Formula & Functional & Remark & Result & measured \\
\hline
Pnma Sb2S3(100) on Pnma Sb2Se3(100) & r²SCAN+rVV10 & - & work of separation 0.428 J/m2; closest atomic contact across the interface 3.49 Å; interface dipole potential 0.117 eV & - \\
AlAs0.0625Sb0.9375/Al0.8125Ga0.1875Sb heterojunction (substrate: GaSb(001)) & HSE06 with spin–orbit coupling & - & conduction band lineup (second layer measured from the first layer) -0.00253 eV; valence band lineup (first layer measured from the second layer) -0.128 eV; calculated band gap E_g of the first layer 1.50 eV; calculated band gap E_g of the second layer 1.37 eV & - \\
TiSi2-type RuAl2(001)/orthorhombic dicalcium germanide (001) & r²SCAN+rVV10 & - & work of separation 1.82 J/m2; closest atomic contact across the interface 2.74 Å; interface dipole potential 1.88 eV & - \\
rhombohedral RbSmS2(0001)/trigonal thulium oxysulfide (0001) & r²SCAN+rVV10 & - & work of separation 0.169 J/m2; closest atomic contact across the interface 3.06 Å; interface dipole potential -0.278 eV & - \\
fluorite-type nickel disilicide (110)/pyrochlore calcium pyrotantalate (110) & r²SCAN+rVV10 & this method failed a lab check: work of separation & work of separation 0.806 J/m2 & - \\
vertical indium oxybromide/hafnium nitride iodide heterostructure of monolayers & HSE06 with r²SCAN's spin-orbit shift & - & calculated band gap E_g of the bottom layer 1.37 eV; calculated band gap E_g of the top layer 3.65 eV & - \\
β-Al0.25Ga1.75O3/β-Al0.75In0.25GaO3 heterojunction (substrate: β-Ga2O3(−201)) & a dielectric-dependent hybrid with spin–orbit coupling & - & conduction band lineup (second layer measured from the first layer) 0.373 eV; calculated band gap E_g of the first layer 5.25 eV; calculated band gap E_g of the second layer 5.53 eV & - \\
tetragonal titanium trialuminide (112)/tetragonal zinc thiogallate (100) & r²SCAN+rVV10 & this method failed a lab check: work of separation & work of separation 1.26 J/m2 & - \\
orthorhombic cesium peroxide (011)/orthorhombic molybdenum trioxide (100) & r²SCAN+rVV10 & - & work of separation 0.810 J/m2; closest atomic contact across the interface 2.96 Å; interface dipole potential -4.76 eV & - \\
P63/mmc Tl(10-11) on I4/mmm Na4OI2(001) & r²SCAN+rVV10 & this method failed a lab check: work of separation & work of separation 0.272 J/m2 & - \\
orthorhombic magnesium germanium nitride (010)/monoclinic hafnium triselenide (001) & r²SCAN+rVV10 with HSE06 band edges & - & valence band lineup (film measured from the substrate) -0.634 eV; conduction band lineup (film measured from the substrate) 2.70 eV & - \\
orthorhombic YCuS2(100)/trigonal neodymium oxyselenide (01-11) & r²SCAN+rVV10 with HSE06 band edges & 4f levels left out & valence band lineup (film measured from the substrate) 0.354 eV; conduction band lineup (film measured from the substrate) 0.0230 eV & - \\
hexagonal tungsten diselenide (0001)/tetragonal La2Pd2O5(100) & r²SCAN+rVV10 & - & work of separation 0.441 J/m2; closest atomic contact across the interface 2.90 Å; interface dipole potential 0.164 eV & - \\
gallium nitride channel with an a-Al0.7B0.3O1.5 dielectric & dielectric-dependent PBE0 & a learned potential made the glass & calculated E_g (insulator) 8.16 eV & - \\
orthorhombic dimolybdenum carbide & r²SCAN+rVV10 & - & shear elastic modulus 159 GPa; modulus of elasticity 409 GPa & shear modulus 139 GPa (ultrasonic pulse-echo), Young's modulus 351 GPa (ultrasonic pulse-echo) \\
Mo0.5W0.5Te2 on WSTe & r²SCAN+rVV10 with HSE06 band edges & this method failed a lab check: barrier for holes & valence band lineup (bottom layer measured from the top layer) 0.262 eV & - \\